First-principles data

Pb2GaNbO6 (P4/mmm), +1% biaxial strain in the (100) plane / GGA-PBEsol / mean atomic volume: 12.7 Å^3/atom
Al$_2$CoNi$_2$Ti (Amm2) / EAM (force field) / mean atomic volume: 13.7 Å^3/atom
antiperovskite CFe$_3$Ga / GGA-PBE / mean atomic volume: 10.6 Å^3/atom
Ag$_3$Zn$_2$ (R$\bar{3}$m) / GGA-PBEsol / mean atomic volume: 15.4 Å^3/atom
TbTe (I4/mmm) / SevenNet-l3i5 (machine-learned potential) (remark: not the ground state) / mean atomic volume: 29.5 Å^3/atom; vs measured: TbTe (Fm-3m): volume 28.40 Å³/atom (diffraction)
CrN$_3$Sr$_3$ (P6$_3$/m), +2% [0001] uniaxial strain / SevenNet-l3i5 (machine-learned potential) / mean atomic volume: 20.8 Å^3/atom
Si$_4$Sn (R$\bar{3}$m), (10$\bar{1}$0)-plane biaxial strain: +2.4% / PET-OMat-S (machine-learned potential) / mean atomic volume: 24.0 Å^3/atom
As$_2$Mn$_2$Sr (P$\bar{3}$m1) / PET-OMat-S (machine-learned potential) (remark: not the ground state) / mean atomic volume: 21.2 Å^3/atom
PtS$_5$Se$_3$Sn$_3$ (Pm) / optB88-vdW / mean atomic volume: 23.7 Å^3/atom
N$_6$Nb$_5$ (P6$_3$/mcm) / LDA / mean atomic volume: 10.7 Å^3/atom; vs measured: volume 11.02 Å³/atom (diffraction)
N$_8$Sc$_3$V$_3$ (P$\bar{6}$) / GGA-PBEsol / mean atomic volume: 14.3 Å^3/atom
AlBN$_2$ (P3m1) / PET-MAD-S 1.6 (machine-learned potential) / mean atomic volume: 8.2 Å^3/atom
F$_5$LiNa$_4$ (I4/mmm) / r²SCAN / mean atomic volume: 11.4 Å^3/atom
AlMoRuAu (F-43m), at 2 GPa / GGA-PBE / mean atomic volume: 15.5 Å^3/atom
CoRuSn$_8$ (I$\bar{4}$c2) / rev-vdW-DF2 / mean atomic volume: 23.1 Å^3/atom
CoIrPtRu (P4mm) / GGA-PBEsol / mean atomic volume: 13.3 Å^3/atom
HgSSeZn (R3m), (0001)-plane biaxial strain: +2% / GGA-PBEsol / mean atomic volume: 24.4 Å^3/atom
AlAs$_4$Ga$_4$Sb (Imm2) / PBE+D4 / mean atomic volume: 23.9 Å^3/atom
Ge$_2$SeTe (R3m) / GGA-PBEsol / mean atomic volume: 24.0 Å^3/atom
Cu$_2$IrN$_6$Re (R$\bar{3}$), at 4 GPa / LDA / mean atomic volume: 9.8 Å^3/atom
CdPbSeTe (R3m) / revTPSS / mean atomic volume: 28.2 Å^3/atom
HfMo$_2$N$_3$ (P$\bar{6}$m2), (0001)-plane biaxial strain: -2.4% / PET-MAD-S 1.6 (machine-learned potential) / mean atomic volume: 10.3 Å^3/atom
CuNi$_2$W (Fm$\bar{3}$m) / PET-OMat-S (machine-learned potential) / mean atomic volume: 12.3 Å^3/atom
CoZnSiO4 (Imma) / GGA-PBEsol / mean atomic volume: 9.7 Å^3/atom